DFT results

Formula, Space group, Case, Theory, Calculated VBM–CBM gap [eV], measured
AlGaN2, #156, (11-20)-plane biaxial strain: +1%, GW (G₀W₀@PBE), 4.09, -
NiAs-type vanadium monophosphide, #194, -, LDA, 0.00, -
CdTe (cadmium(II) telluride), -, +1.6% axial strain along [001] at fixed cross-section, HSE06, 1.39, unstrained CdTe (F-43m): band gap = 1.44 eV
Hf2InC MAX phase, P63/mmc, +1.2% uniaxial strain along [1-100], LDA, 0.00, "unstrained Hf2InC (211 MAX phase, P63/mmc): band gap = 0 eV (a metal, no gap)"
GeSi, #44, (001)-plane biaxial strain: +1%, B3PW91, 1.10, "Si0.5Ge0.5 (alloy, amorphous): optical gap = 1.45 eV (film, hydrogenated a-Si,Ge:H, about 50 at.% Ge, glow discharge, Tauc plot)"
kyawthuite (bismuth antimonate), #15, shear strain of +3.6% between the [010] and [001] directions, PBEsol+D3(BJ), 2.45, -
Al2HfO6Sr, #44, -4.5% uniaxial strain parallel to [100], HSE06@PBE, 6.00, -
S2Se4Sn3, -, "sheet, uniaxially strained in-plane by -2%, normal to a shortest lattice vector", PBEsol, 0.83, -
As3Ga2In4P3, #8, -, HSE06, 1.26, -
Pb2ZrTiO6, R3m, -1% biaxial strain in the (0001) plane, LDA, 2.54, -
NbS2Se2W, #156, "biaxially strained by +2.4% in the (0001) plane, cell otherwise fixed", LDA, 0.00, -
C14GeSn, #115, -, HSE06, 2.72, -